Within DFT-r2SCAN, monoclinic Sr2YAgTe4 in P2/m is found to have a calculated bandgap of 0.79 eV.
Within DFT-r2SCAN, AuGaSnS4 in I-4 (remark: without LO-TO splitting) is found to have a maximum zone-center phonon frequency (no LO-TO splitting) of 352 cm-1.
As measured, NbS (P-6m2) has a volume of 15.55 Å³/atom (diffraction). Within DFT-r2SCAN, hexagonal NbS in P-6m2 is found to have a V/N of 15.6 A^3/atom.
Ag3SO4F in P-43m (-2% uniaxial strain along [110]) was studied in TM, where its V/N equals 13.6 A^3/atom.
rhombohedral Bi3InS6 in R3m (+4.5% biaxial strain in the (0001) plane, other dimensions held) was studied in r2SCAN+D3(BJ), where its average distance from each atom to its closest neighbor equals 2.764 Å, its shortest Bi nearest-neighbour distance equals 2.745 Å and its longest Bi bond length in the first coordination shell equals 3.014 Å.
Within vdW-DF2, tetragonal Li4SrN2 in I41/amd is found to have a formation energy from the elements of -0.69 eV/atom.
rhombohedral InAl3AsBi3 in R3m was studied in DFT-r2SCAN (remark: doubtful; metallic, and in good metals electrons carry most of the heat; the lattice part leaves out scattering by electrons, so may be too high), where its orientation-averaged phonon thermal conductivity at 300 K equals 4.410 W m⁻¹ K⁻¹, its phonon thermal conductivity κ_ph in the plane normal to c at 300 K equals 5.602 W m⁻¹ K⁻¹, its lattice thermal conductivity in the c direction at 300 K equals 2.028 W m⁻¹ K⁻¹ and its isotropic average of the lattice thermal conductivity tensor at 300 K in the absence of isotopic disorder equals 4.411 W m⁻¹ K⁻¹.
Measurements on SiO2 (Cc) find a = 18.54, b = 4.99, c = 23.83 Å (X-ray diffraction, on the paper's own axes) and a density of 2.27 g/cm³ (low tridymite (monoclinic), 293 K). monoclinic SiO2 in Cc was studied in DFT-PBEsol, where its unit cell dimension a equals 5.085 Å, its b-axis lattice constant equals 8.733 Å, its lattice parameter c equals 8.384 Å, its mass density equals 2.145 g/cm^3, its average distance from each atom to its closest neighbor equals 1.616 Å and its ∠(a, c) of the conventional cell equals 91.53 deg.
Within DD-r2SCANH, hexagonal Ca3BPO3 in P63/mmc is found to have a calculated bandgap of 4.09 eV.
rhombohedral PtTe in R-3m (+2.4% uniaxial strain along [1-100], other dimensions held) was studied in rVV10, where its min. optical phonon freq. at Γ (imag. as negative) equals 76.42 cm-1.
tetragonal NbNi2Cu in P4/mmm (on the lattice of NbIr2Cu) was studied in TPSS, where its net magnetic moment μ equals 0.45 μB per atom.
Sr2AuGa3 in P-6m2 was studied in DFT-r2SCAN, where its ρ_ab (phonon-limited, 300 K) equals 36.48 μΩ cm, its phonon contribution to the c-axis resistivity at 300 K equals 46.19 μΩ cm, its λ_e-ph equals 0.615 and its conduction-electron mean free path at 300 K equals 3.924 nm.